First-principles data

## tetragonal TiCo5Al4 in P4/mmm
PET-OMat-S (machine-learned potential) results
formation enthalpy: -0.6 eV atom⁻¹

## rhombohedral TiNb2Ru4Al in R-3m
r2SCAN meta-GGA results
formation enthalpy: -0.7 eV atom⁻¹

## sulvanite NbCu3Te4
DFT (PBEsol) results
formation enthalpy: -0.2 eV atom⁻¹

## cubic Au7Ag in Fm-3m
r2SCAN+rVV10 results
formation enthalpy: 0.0 eV atom⁻¹

## monoclinic FeMn2Te4 in C2/m
r2SCAN meta-GGA results
remark: doubtful: it includes the strain energy of another functional's geometry
formation enthalpy: -0.2 eV atom⁻¹

## triclinic ZnIn3AsSe4 in P1
r2SCAN meta-GGA results
formation enthalpy: -0.7 eV atom⁻¹

## trigonal Ta4V6GeSi in P-3m1
SCAN results
remark: doubtful: it includes the strain energy of another functional's geometry
formation enthalpy: -0.3 eV atom⁻¹

## monoclinic Y3Mg4Al2 in C2/m
DFT (PBEsol) results
formation enthalpy: -0.2 eV atom⁻¹

## monoclinic CoAsS3 in C2/m
LAK results
remark: doubtful: it includes the strain energy of another functional's geometry
formation enthalpy: -0.2 eV atom⁻¹

## monoclinic C6H21GaN3P in Cc
rVV10 results
formation enthalpy: -0.1 eV atom⁻¹

## Nb6AgPd3 in Amm2
r2SCAN+SOC results
formation enthalpy: -0.2 eV atom⁻¹

## monoclinic CrGaSe3 in P21/m, ferromagnetic configuration
rev-vdW-DF2 results
formation enthalpy: -0.5 eV atom⁻¹

## triclinic C6H6BIO2 in P-1
r2SCAN meta-GGA results
remark: doubtful: it includes the strain energy of another functional's geometry
formation enthalpy: -0.5 eV atom⁻¹

## rhombohedral Mg2NiCu3 in R-3m
RPA@r2SCAN results
formation enthalpy: -0.2 eV atom⁻¹

## orthorhombic CaInSn4 in Immm
WC results
remark: doubtful: it includes the strain energy of another functional's geometry
formation enthalpy: -0.3 eV atom⁻¹

## Pd2Al in P63/mmc
r2SCAN meta-GGA results
formation enthalpy: -0.8 eV atom⁻¹

## trigonal Sn4FeAl2O in P-3m1
GAM results
remark: doubtful
formation enthalpy: 0.1 eV atom⁻¹

## monoclinic Cu3AuZn in C2/c
r2SCAN meta-GGA results
formation enthalpy: -0.1 eV atom⁻¹

## orthorhombic Hf2SiNi4Ge4 in Immm
SOGGA11 results
remark: doubtful: it includes the strain energy of another functional's geometry
formation enthalpy: -0.4 eV atom⁻¹

## cubic CaMg2La in Fm-3m
SevenNet-0 (machine-learned potential) results
formation enthalpy: -0.1 eV atom⁻¹

## rhombohedral VTa3C3Si in R3m
SG4 results
remark: doubtful: it includes the strain energy of another functional's geometry
formation enthalpy: -0.5 eV atom⁻¹

## tetragonal Ba3In2O5Se in P4/mmm
DFT-LDA results
remark: doubtful: it includes the strain energy of another functional's geometry
formation enthalpy: -2.3 eV atom⁻¹

## cubic KBaP in F-43m
DFT-LDA results
formation enthalpy: -0.7 eV atom⁻¹

## rhombohedral NiCuH6 in R-3
DFT (PBEsol) results
formation enthalpy: 0.2 eV atom⁻¹

## monoclinic zirconium titanate in C2/m
r2SCAN meta-GGA results
formation enthalpy: -3.5 eV atom⁻¹
measured: ZrTiO4 (alloy, Pbcn): formation enthalpy = -2024 kJ/mol (298 K, oxide-melt solution calorimetry)

## V3MoC4 in I4/mmm
HSE06 hybrid DFT results
remark: doubtful: it includes the strain energy of another functional's geometry
formation enthalpy: -0.4 eV atom⁻¹

## monoclinic C4H6 in C2/m
DFT-LDA results
formation enthalpy: 0.1 eV atom⁻¹

## tetragonal Hf2Co2Zn in P4/mbm
MS0 results
remark: doubtful: it includes the strain energy of another functional's geometry
formation enthalpy: -0.3 eV atom⁻¹

## monoclinic Cu2In in C2/m
DFT (PBEsol) results
formation enthalpy: 0.1 eV atom⁻¹
measured: Cu2In (η, P63/mmc): formation enthalpy = -24 kJ/mol

## tetragonal Cd8Ge in I4/mmm
DFT (PBEsol) results
formation enthalpy: 0.1 eV atom⁻¹

## tetragonal Mn5Pt2PdNi2 in P4/mmm
MACE-MPA-0 (machine-learned potential) results
formation enthalpy: -0.2 eV atom⁻¹

## BaCaHf2O6 in Pmm2
DFT (PBEsol) results
formation enthalpy: -3.5 eV atom⁻¹